PBEsol+D3(BJ) run on As2SO2 in P1, P1 order with 67% unlike pairs finished: calculated band gap = 2.84 eV
rev-vdW-DF2 run on Hf2SnS4Se2 in P-3m1 finished: heat of formation = -1.25 eV atom⁻¹
HSE06 run on MgAs₂ in Cmce, lattice fixed to that of MgP₂ finished: calculated Eg^dir = 0.781 eV
PBEsol run on calcium ferrite-type CaAl₂O₄ in Pnma, under biaxial strain of -3% in the (001) plane finished: V/N = 9.0 Å³ per atom; vs experiment: unstrained CaAl2O4 (P21/c): volume 12.76 Å³/atom (diffraction)
r2SCAN+D3(BJ) run on YAl2B5N8 in P3m1 finished: heat of formation = -0.37 eV atom⁻¹
mBEEF run on NaBi₂NbSe₆ in C2/m (remark: doubtful: it includes the strain energy of another functional's geometry) finished: heat of formation = -0.45 eV atom⁻¹
r2SCAN run on NbW4Mo5 in P4/mmm, +2% uniaxial strain along [001], other dimensions held (remark: doubtful) finished: strain energy Es = 9.703 meV per atom
MVS run on Sr2SnTe3 in P-3m1 finished: hole effective mass (harmonic mean over directions) = 0.608 m_e
PET-OMat-S (machine-learned potential) run on GaCu₂Ag in P4/mmm (remark: without LO-TO splitting) finished: highest Γ-point phonon frequency = 200 cm⁻¹
r2SCAN+D3(BJ) run on Sc₂S₂Se in R3m finished: compression modulus = 41 GPa
SCAN+rVV10 run on CH₇N₇O₄ in Pc, under an applied pressure of 1.5 GPa finished: V/N = 8.1 Å³ per atom; vs experiment: CH7N7O4 (Pc) at ambient pressure: volume 9.59 Å³/atom (293 K, diffraction)
WC run on LaMn₂SiGeC in P4mm finished: net magnetization = 0.72 μ_B/atom
MACE-MPA-0 (machine-learned potential) run on Cs₄Li₂PBi in Amm2 finished: heat of formation = -0.36 eV atom⁻¹
LDA run on ScAgSe₂ in P3̄m1, under biaxial strain of +0.75% in the (101̄0) plane finished: calculated band gap = 0.52 eV
r2SCAN run on Hf₂Co₃NiSi₄ in C222 finished: DOS near EF (about ±0.2 eV) = 0.568 states/eV per atom, Hill shear modulus = 108.1 GPa, Hill-averaged Young's modulus = 275.1 GPa, Poisson's ratio (Voigt–Reuss–Hill average) = 0.273, longitudinal acoustic velocity (polycrystalline average) = 6.232 km s⁻¹, transverse elastic wave velocity in the polycrystal = 3.482 km s⁻¹
r2SCAN run on ordered In₀.₇₅Al₀.₂₅P₀.₅Sb₀.₅ in Amm2, uniaxial strain ε = -1% along [100] finished: lattice parameter a = 4.302 Å, unit cell dimension b = 8.618 Å, lattice parameter c = 12.34 Å, mass per unit volume = 4.915 g/cc, average distance from each atom to its closest neighbor = 2.568 Å, shortest bond length from P to its first coordination sphere = 2.441 Å
GW (G0W0 from PBEsol) run on wurtzite AlP in P63mc finished: calculated Eg^dir = 3.302 eV; vs experiment: AlP (cubic, F-43m): smallest direct gap 3.6 eV (4.2 K, at Γ point)
LDA run on CB₄Cl₆O in R3m, under an applied pressure of 1 GPa finished: calculated band gap = 3.83 eV
OFR2 run on HgRu₂P in Cmcm (remark: doubtful: it includes the strain energy of another functional's geometry) finished: heat of formation = -0.15 eV atom⁻¹
PBEsol run on Sc₂V₂O₇ in C2/m, without spin polarization finished: V/N = 12.5 Å³ per atom
HSE06 run on MgPtGa in P-6m2 finished: DOS near EF (about ±0.2 eV) = 0.217 states/eV per atom, avg. Fermi velocity vF = 10.81 10⁵ m/s
r2SCAN run on Ag₁₂In₃Bi in Im3̄m, uniaxial strain ε = -3.6% along [001] finished: strain energy Es = 0.628 meV per atom, uniaxial normal stress (compression negative) = -0.178 GPa
LDA run on FePt₃Zn₂ in P4/mmm finished: DOS near EF (about ±0.2 eV) = 0.790 states/eV per atom, spin polarization near EF = -59.71 %, largest local spin magnetic moment μ_spin = 2.994 μB
HSE06 run on RuTi₂O₆ in P312, under biaxial strain of -0.75% in the (0001) plane finished: net magnetization = 0.22 μ_B/atom